{"compound": "C36H30N4", "space_group": "P-1, No. 2", "method": "PBEsol+D3(BJ)", "volume [Å³/atom]": 9.1, "experiment": "volume 10.29 Å³/atom (296 K, diffraction)"}
{"compound": "Ti2N2O", "space_group": "P-3m1", "method": "HSE06", "volume [Å³/atom]": 9.8}